Calculated properties

PBEsol gives the NiPtCoRu (110) surface (P4mm) (5.6 Å slab) a calculated VBM–CBM gap of 0.0 eV. PBE0@PBE gives tetragonal silver gallium disulfide a calculated VBM–CBM gap of 2.8 eV. As measured, it has a band gap of 2.7 eV. HSE06@PBE predicts that ZrPbBr6 (P312) has a calculated VBM–CBM gap of 3.9 eV. r2SCAN+rVV10 predicts that MgAg (R-3m) has a calculated VBM–CBM gap of 0.0 eV. Experiment gives MgAg (Pm-3m) a band gap of 0 eV (metallic, no gap). HSE06 gives TeCrO6 (Pm) a calculated VBM–CBM gap of 2.4 eV. rSCAN predicts that the B20-type manganese monogermanide (001) surface (4.7 Å slab) has a calculated VBM–CBM gap of 0.0 eV. Experiment gives bulk MnGe (P213) a band gap of 0 eV (a metal, no gap). r²SCAN gives GaBAl6N8 (Pm) a calculated VBM–CBM gap of 4.4 eV. HSEsol predicts that ordered Sc0.5In0.5N (P4/mmm) has a calculated VBM–CBM gap of 1.6 eV. r²SCAN gives the ordered In0.4Ga0.4Al0.2As (11-20) surface (R3m) (8.4 Å slab) a calculated VBM–CBM gap of 1.4 eV. r²SCAN gives Sr3LiSbO6 (R-3c) a calculated VBM–CBM gap of 4.0 eV. PBE0@PBE predicts that a two-dimensional (2D) nanosheet of boron nitride (P-6m2) (2 layers thick) has a calculated VBM–CBM gap of 6.4 eV. Experimentally, BN (P-6m2) has an optical gap of 6.1 eV (film, 1 layer, 10 K, deep-UV reflectance and photoluminescence). LDA predicts that the B5N2P3 (010) surface (Imm2) (7.4 Å slab) has a calculated VBM–CBM gap of 0.0 eV. LDA predicts that LaCuOS (P4/nmm) has a calculated VBM–CBM gap of 1.7 eV. Experiment gives it a band gap of 3.1 eV. SCAN predicts that the ordered PbS0.5Se0.5 (11-20) surface (R-3m) (10.8 Å slab) has a calculated VBM–CBM gap of 0.3 eV. In experiments on bulk PbS0.5Se0.5 (alloy, Fm-3m), the band gap is 0.33 eV (300 K). WC predicts that the (110) surface of zinc-blende GaBi (F-43m) (11.4 Å film) has a calculated VBM–CBM gap of 0.0 eV. HSE06@PBE gives vacancy-ordered double perovskite Cs2SnBr6 (Fm-3m) a calculated VBM–CBM gap of 2.4 eV. LDA gives PbSnGeSi (Pmm2) a calculated VBM–CBM gap of 0.0 eV. PBE predicts that indium monophosphide (P4/nmm) has a calculated VBM–CBM gap of 0.0 eV. As measured, InP (phase not stated) has a band gap of 1.42 eV (0 K, direct, at zone centre). SCAN gives the metallic silver (111) surface (Fm-3m) (4.8 Å slab) a calculated VBM–CBM gap of 0.0 eV. When bulk Ag (Fm-3m) is measured, the band gap is 0 eV (a metal, no gap). HSE06@PBE gives the ordered GeS0.4Te0.6 (010) surface (Cm) (6.0 Å slab) a calculated VBM–CBM gap of 0.9 eV. PBEsol gives MgLi3 (Fm-3m) a calculated VBM–CBM gap of 0.0 eV. r²SCAN gives the (11-20) surface of LaY3O6 (P3m1) (5.6 Å film) a calculated VBM–CBM gap of 3.0 eV. PBE gives a (100) film of ZrTiSi2 (about 8 Å thick (on the ordered crystal's own axes), with Ta for the outermost Ti) a calculated VBM–CBM gap of 0.0 eV. optB88-vdW gives the dhcp palladium (0001) surface (15.8 Å slab) a calculated VBM–CBM gap of 0.0 eV. Measurements on bulk Pd (phase not stated) find a band gap of 0 eV (a metal, no gap). PBEsol gives the GaIn2P2Sb (11-20) surface (P3m1) (8.5 Å slab) a calculated VBM–CBM gap of 1.0 eV. r²SCAN gives the (11-20) surface of GaAlAsSb (P3m1) (4.2 Å film) a calculated VBM–CBM gap of 1.9 eV. HSE06 gives InScYN3 (Imm2) a calculated VBM–CBM gap of 2.3 eV. r²SCAN predicts that ordered Ga0.8Al0.2P (R3m) has a calculated VBM–CBM gap of 1.9 eV. PBE gives the zincblende cadmium monoxide (110) surface (3.6 Å slab) a calculated VBM–CBM gap of 1.1 eV. In experiments on bulk CdO (rocksalt, Fm-3m), the band gap is 0.84 eV (300 K, indirect). PBE gives a two-dimensional (2D) nanosheet of ordered Ta2Se0.5S0.5 (P4mm) (2 layers thick) a calculated VBM–CBM gap of 0.0 eV. r²SCAN gives TiGeSi (Imm2) a calculated VBM–CBM gap of 0.0 eV. HSE06@PBE predicts that the (11-20) surface of NaBiS2 (R-3m) (8.0 Å film) has a calculated VBM–CBM gap of 2.5 eV. Experiment gives NaBiS2 (alloy, Fm-3m) a band gap of 1.4 eV (nanostructure, optical absorption).